At the PBE level, yttrium aluminum tin germanide (Y2AlSnGe2) (C2/m) shows a formation energy per atom of -0.59 eV per atom. According to PBE, sodium zirconium molybdenum oxide (Na2ZrMoO6) (R3) has a volume of 12.5 Å³/atom. According to SevenNet-0+D3(BJ) (machine-learned potential), a Te_Sb center (next to 4 Al) in gallium aluminum antimonide (GaAl4Sb5) (Cm) (1-in-15 replacement) has a ΔE_sub of -0.27 eV. At the rev-vdW-DF2 level, a two-dimensional crystal of Sn4SeS3 (Pm) (N = 2 layers) shows a calculated Eg of 0.70 eV. Experimentally, SnS0.75Se0.25 (alloy, orthorhombic, Pnma) has a smallest direct gap of 1.2 eV (film, UV-Vis transmission). At the PBEsol level, the (11-20) surface plane of mercury zinc sulfide (HgZnS2) (R3m) (4.0 Å thick) shows a surface energy of 0.26 J m⁻². At the PBEsol level, the (001) surface plane of rock-salt GeC (6.5 Å thick) shows a ⟨dNN⟩ of 2.146 angstrom, a height difference between the highest and lowest nuclei in the film of 4.297 angstrom and a minimum nearest-neighbour distance of 2.144 angstrom. According to PBEsol, the (010) surface plane of gold aluminum sulfide (AuAlS3) (Cc) (16.9 Å thick) has a ⟨dNN⟩ of 2.287 angstrom, a height difference between the highest and lowest nuclei in the film of 14.75 angstrom and a minimum nearest-neighbour distance of 2.160 angstrom. At the PET-OMat-S (machine-learned potential) level, hafnium zirconium tungsten nitride (HfZr2W3N6) (P-6) shows a volume of 11.9 Å³/atom. According to GFN1-xTB (tight binding), Al3P2As (Cm) has a Hill-averaged shear modulus GH of 34.96 GPa, a Young's modulus (Voigt–Reuss–Hill average) of 89.79 GPa and a highest Gamma-point phonon wavenumber of the calculated cell of 401.2 cm^-1. According to PBE, an Al_Si center in HfZr2SiO8 (I-4) (1-in-4 replacement) has a calculated width of the largest electronic gap close to EF of 4.220 eV and a calculated HOMO-LUMO gap of 0.000 eV. According to r²SCAN, the (11-20) surface plane of cadmium mercury telluride (CdHgTe2) (R3m) (7.0 Å thick) has a surface energy of 0.23 J m⁻². According to PET-MAD-S 1.6 (machine-learned potential), the (010) surface plane of gallium aluminum antimonide (GaAlSb2) (Cm) (4.4 Å thick) has a surface energy of 0.52 J m⁻². According to PBEsol, the (11-20) surface plane of zirconium ruthenium nitride (ZrRuN2) (R-3m) (4.9 Å thick) has a work function φ of 4.08 eV. According to r²SCAN, tantalum niobium phosphide (TaNbP2) (Cm) has an a-axis length of 15.18 angstrom, a b lattice parameter of 3.330 angstrom and a c-axis length of 10.00 angstrom. According to PBEsol+D3(BJ), SbI4 (Imma) (remark: doubtful) has a DOS near EF (about ±0.4 eV) of 0.695 states/eV per atom. According to PBE, the (100) surface plane of TaNiAl2 intermetallic (I-4m2) (7.6 Å thick) has a ⟨dNN⟩ of 2.534 angstrom, a height difference between the highest and lowest nuclei in the film of 6.150 angstrom and a minimum nearest-neighbour distance of 2.437 angstrom.